{"compound": "GeO7Sc2Si", "space_group": "Cm", "system": "+3% biaxial strain in the (001) plane, other dimensions held", "method": "MACE-MPA-0+D3(BJ) (machine-learned potential)", "total energy per atom referenced to zero strain [meV per atom]": 21.55, "mean biaxial stress (tension positive) [GPa]": 9.022}
{"compound": "GaIn2N4Sc", "space_group": "Cm", "system": "at 7.5 GPa", "method": "GW (G₀W₀@PBE)", "calculated direct band gap [eV]": 1.963}
{"compound": "BCZn", "space_group": "P-6m2", "method": "DFT (r2SCAN)", "mean density of states in a window of roughly ±0.2 eV centred on E_F [states/eV per atom]": 0.244}
{"compound": "ordered Mg0.5Zn0.5S", "space_group": "Cm", "system": "-1.2% biaxial strain in the (001) plane", "method": "MACE-MPA-0 (machine-learned potential)", "atomic volume [A^3/atom]": 21.4}
{"compound": "CdS6Sb2Ti", "space_group": "R3", "method": "DFT (PBE)", "conduction-band effective mass [m₀]": 0.59}
{"compound": "K4CuAlF8", "space_group": "C2/m", "system": "-3% biaxial strain in the (001) plane, other dimensions held", "method": "DFT (PBEsol)", "mean biaxial stress (tension positive) [GPa]": -4.151}
{"compound": "LuOs2Si2", "space_group": "I4/mmm", "method": "DFT (PBEsol)", "atomic volume [A^3/atom]": 16.1}
{"compound": "Cd2SSe", "space_group": "P-4m2", "method": "DFT (LDA)", "atomic volume [A^3/atom]": 25.9}
{"compound": "ordered Si0.5Ge0.5", "space_group": "R3m", "method": "Tersoff (force field)", "lowest zone-center optical phonon frequency (negative if imaginary) [cm^-1]": 170.5}
{"compound": "wurtzite cadmium sulfide", "space_group": "P63mc", "expt.": "volume 25.12 Å³/atom (diffraction)", "method": "rVV10", "atomic volume [A^3/atom]": 26.3}
{"compound": "Pt3PdGeSi3", "space_group": "Pm", "system": "+0.5% biaxial strain in the (010) plane", "method": "AM05", "atomic volume [A^3/atom]": 15.1}
{"compound": "BaO6SrZr2", "space_group": "P4/mmm", "system": "+2% biaxial strain in the (001) plane, other dimensions held", "method": "DFT (PBEsol)", "mean nearest-neighbour (NN) spacing [Å]": 2.270, "smallest first-neighbour distance of strontium [Å]": 2.936, "distance from Sr to its farthest first-shell neighbor [Å]": 3.002}
{"compound": "GeSi2O6", "space_group": "C222", "system": "+1% biaxial strain in the (001) plane, other dimensions held", "method": "r2SCAN+rVV10", "calculated bandgap [eV]": 5.24}
{"compound": "ordered CdSe0.2Te0.8", "space_group": "Imm2", "method": "PET-OMat-S (machine-learned potential)", "atomic volume [A^3/atom]": 35.0}
{"compound": "CoPtSi2", "space_group": "P4/mmm", "method": "DFT (PBEsol)", "E_form [eV atom⁻¹]": -0.35}
{"compound": "Au2Br3Rb", "space_group": "Cmcm", "system": "on the lattice of CsAu2Br3", "method": "DFT (PBE)", "mean nearest-neighbour (NN) spacing [Å]": 2.827, "⟨d⟩ from the Rb site to its 8 NNs [Å]": 3.719}
{"compound": "Bi2ClO4Y", "space_group": "P4/mmm", "method": "DFT (PBE)", "lowest zone-center optical phonon frequency (negative if imaginary) [cm^-1]": 52.50, "mean high-frequency relative permittivity": 5.495, "static refractive index n(0) averaged over directions": 2.344}
{"compound": "δ-MoN", "space_group": "P63mc", "system": "+2% biaxial strain in the (0001) plane", "method": "DFT (PBE)", "mean density of states in a window of roughly ±0.4 eV centred on E_F [states/eV per atom]": 0.384}
{"compound": "β-germanium nitride", "space_group": "P63/m", "system": "-1% uniaxial strain along [0001]", "method": "HSE06@PBE", "calculated direct band gap [eV]": 3.323}
{"compound": "Ag2NiSn", "space_group": "Pm", "method": "SevenNet-0 (machine-learned potential)", "atomic volume [A^3/atom]": 17.5}
{"compound": "AlGa3InN8Y3", "space_group": "Pm", "system": "+3% uniaxial strain along [001]", "method": "DFT (PBEsol)", "calculated direct band gap [eV]": 1.531}
{"compound": "BiS3Sb", "system": "ultrathin sheet", "method": "PET-MAD-S 1.6 (machine-learned potential)", "E_form [eV atom⁻¹]": -0.33}
{"compound": "CaCo2Mn2Zr", "space_group": "Imm2", "system": "+2% biaxial strain in the (001) plane", "method": "DFT (PBEsol)", "total magnetic moment per atom [μB/atom]": 0.87}
{"compound": "GeSSeSn", "space_group": "P3m1", "method": "SevenNet-l3i5 (machine-learned potential)", "lowest zone-center optical phonon frequency (negative if imaginary) [cm^-1]": 34.24}